stishovite (SiO2)
functional: revPBE
calculated lowest direct band-gap energy E_dir: 5.369 eV
expt.: optical gap = 8.75 eV (single crystal, 290 K, optical absorption threshold)

ordered Sn0.125Si0.375Ge0.5 in I-42m
functional: PET-MAD-S 1.6 (machine-learned potential)
energy difference ΔE with respect to the I212121 ordered configuration: 2.315 meV/atom

aluminum yttrium scandium oxide AlYSc2O6 in R32
functional: HSE06
calculated VBM–CBM gap: 5.03 eV

Ge2SbInS5 in P3m1
functional: LDA
cell volume per atom: 20.5 Å3/atom

Sr3HfPb2O9 in Cmmm
functional: PBE
electron effective mass m*: 0.21 m₀

Hf2GeSiO8 in I-4
functional: MACE-MPA-0 (machine-learned potential)
bulk modulus K: 223 GPa

Ru2Ni in P-3m1
functional: PBE
density of electronic states g(E) within roughly 0.2 eV on either side of the Fermi level: 1.439 states/eV per atom
avg. Fermi velocity vF: 3.564 10⁵ m/s
modulus of rigidity (Hill average): 131.5 GPa
E_VRH: 337.0 GPa
C11: 477.7 GPa
C12: 194.0 GPa

ruthenium molybdenum silicide RuMo2Si6 in P-3m1, on the lattice of RuCo2Si6
functional: r2SCAN
density of electronic states g(E) within roughly 0.2 eV on either side of the Fermi level: 0.583 states/eV per atom

WMo3S5Se3 in Pm, +1% uniaxial strain along [010]
functional: r2SCAN+rVV10
calculated lowest direct band-gap energy E_dir: 1.414 eV

B3AlN2As2 in P3m1, on the lattice of B3AlN2P2
functional: r2SCAN
density of electronic states g(E) within roughly 0.2 eV on either side of the Fermi level: 0.016 states/eV per atom

MnB2 in P6/mmm, +6.75% shear strain between [11-20] and [0001]
functional: SCAN
remark: not the ground state
density of electronic states g(E) within roughly 0.2 eV on either side of the Fermi level: 0.383 states/eV per atom
avg. Fermi velocity vF: 4.258 10⁵ m/s
near-EF spin polarization: 3.79 %
maximum site-projected spin moment: 2.195 μB
expt.: unstrained MnB2 (P6/mmm): ordered moment = 2.6 μB (powder, for Mn, neutron diffraction)

trigonal Te, -1.5% biaxial strain in the (10-10) plane, other dimensions held
functional: HSE06
remark: doubtful: the step to a band edge, which was taken from another method's bands, may not hold here
calculated VBM–CBM gap: 0.40 eV
expt.: unstrained Te (P3221): band gap = 0.33 eV

sodium silicide NaSi5 in P-421m
functional: PET-OMat-S (machine-learned potential)
bulk modulus K: 69 GPa

Mn-Pd-Pt-Co compound MnPdPtCo in P4mm
functional: LDA
net magnetic moment μ: 1.37 Bohr magnetons per atom

rhombohedral BiFeO3, at 2.5 GPa
functional: PBE
net magnetic moment μ: 0.00 Bohr magnetons per atom
expt.: BiFeO3 (perovskite): saturation moment per atom = 0.01 μB (in a saturating field, 5 K, weak ferromagnetism of canted antiferromagnet, epitaxial film, SQUID magnetometry)

manganese platinum telluride MnPtTe2 in Pmma, +2% uniaxial strain along [100], other dimensions held
functional: PBEsol
density of electronic states g(E) within roughly 0.2 eV on either side of the Fermi level: 0.667 states/eV per atom
near-EF spin polarization: -20.20 %
maximum site-projected spin moment: 3.265 μB
strain energy: 2.972 meV/atom
uniaxial stress σ (positive in tension): 2.490 GPa